Computed values

When rhombohedral Hf₂Hg₂B₃ (R3̄m) is calculated with r2SCAN, the volume is 14.1 Å^3/atom. When cubic Hf₂Ti₆C₃N₄ (P4₃32) is calculated with r2SCAN, the volume is 11.1 Å^3/atom. When trigonal Cu₂ScGaO₄ (P3̄m1) is calculated with HSE06, the volume is 11.9 Å^3/atom. When LiBaMgGaSiN4 (I-4) is calculated with r2SCAN, the volume is 12.6 Å^3/atom. We ran r2SCAN on monoclinic CsTi₂W₉Si₂₂N₄₄ (Pm) and found that its volume is 13.4 Å^3/atom. When cubic PdAg₃ (Pm3̄m) is calculated with r2SCAN, the volume is 16.6 Å^3/atom. We ran r2SCAN on monoclinic Zr₁₃N₁₅ (C2/m) and found that its volume is 12.8 Å^3/atom. We ran r2SCAN on tetragonal Pt₆SnSb (P4mm) and found that its volume is 17.4 Å^3/atom. When Hf5In3N3 (R3m) is calculated with r2SCAN, the volume is 16.6 Å^3/atom. We ran r2SCAN+D4 on hexagonal Nb₂S (P6₃/mmc) and found that its volume is 16.8 Å^3/atom. We ran r2SCAN on trigonal Cd₄Nb₂O₉ (P3̄c1) and found that its volume is 13.0 Å^3/atom. We ran r2SCAN on NaWO3 (Pnma) and found that its volume is 11.5 Å^3/atom. Experimentally, NaWO3 (Pm-3m) has a volume of 11.41 Å³/atom (diffraction). We ran r2SCAN on orthorhombic Nb₂InB₃ (Cmmm) and found that its volume is 12.7 Å^3/atom. We ran HSE06 on LaYI2Cl4 (C2) and found that its volume is 43.0 Å^3/atom. When tetragonal Cs₅As₃O₁₀ (P4₁2₁2) is calculated with r2SCAN, the volume is 21.2 Å^3/atom. We ran HSE06 on BiTaO4 (C2/c) and found that its volume is 13.9 Å^3/atom. Experimentally, BiTaO4 (Pnna) has a volume of 13.72 Å³/atom (diffraction). We ran r2SCAN on trigonal KTa₁₂N₁₆ (P3̄m1) and found that its volume is 13.7 Å^3/atom. We ran r2SCAN on PtAu (P-6m2) and found that its volume is 16.4 Å^3/atom. We ran r2SCAN on monoclinic IrCu₂Zn (P2₁/m) (nonmagnetic calculation) and found that its volume is 12.6 Å^3/atom. We ran r2SCAN+rVV10 on WO2F2 (Cmcm) and found that its volume is 12.4 Å^3/atom. When monoclinic BeZrN₂ (Cm) is calculated with r2SCAN, the volume is 11.0 Å^3/atom. When hexagonal CoCrO₄ (P622) is calculated with r2SCAN+U+rVV10, the volume is 22.4 Å^3/atom. When CoCrO4 (Cmcm) is measured, the volume is 11.92 Å³/atom (diffraction). We ran r2SCAN on trigonal Rb₂Ti₃₀Mo₆N₃₉ (P3̄1m) and found that its volume is 10.2 Å^3/atom. We ran r2SCAN+rVV10 on V6WSe10S4 (R3) and found that its volume is 19.7 Å^3/atom. When monoclinic V₂O₅ (C2/m) is calculated with HSE06, the volume is 14.3 Å^3/atom. Experimentally, V2O5 (Pmmn) has a volume of 12.91 Å³/atom (diffraction). We ran r2SCAN on orthorhombic Ca₂BCN (Cmcm) and found that its volume is 14.5 Å^3/atom. We ran r2SCAN on monoclinic LaLuB₂O₆ (P2₁/c) and found that its volume is 11.5 Å^3/atom. When tetragonal CaLa₂O₂ (I4/mmm) is calculated with PBEsol, the volume is 29.4 Å^3/atom. We ran r2SCAN+U on monoclinic Ba₃FeMo₂O₁₂ (C2/c) and found that its volume is 16.4 Å^3/atom. We ran HSEsol on orthorhombic PdSc₂₄Te₁₁S₂₄ (Pmmm) and found that its volume is 24.1 Å^3/atom. We ran r2SCAN on monoclinic NaSrScMoO₆ (Pc) and found that its volume is 12.3 Å^3/atom. We ran r2SCAN on Bi3SnTa3WO16 (C2) and found that its volume is 13.8 Å^3/atom.